First-principles data

* sinoite (Si₂N₂O), -1.2% uniaxial strain along [010]: GGA-PBE volume 12.1 Å³ per atom [expt.: unstrained Si2N2O (Cmc21): volume 11.70 Å³/atom (diffraction)]
* monoclinic Al₃GaO₆ (Cm, #8), -1.5% biaxial strain in the (001) plane: GGA-PBEsol mean electron effective mass 0.36 electron masses
* tetragonal ZnAuMn₂ (P4/mmm, #123): DFT-LDA (remark: doubtful: it includes the strain energy of another functional's geometry) formation energy 0.26 eV per atom
* tetragonal Al₄NiCo₂Ir (P4/mmm, #123): PET-OMat-S (machine-learned potential) elastic constant C44 124.2 GPa, Poisson's ratio (Hill average) 0.275, longitudinal speed of sound in a polycrystal 6.168 km/s, transverse speed of sound in a polycrystal 3.436 km/s, elastic Debye temperature 493.6 K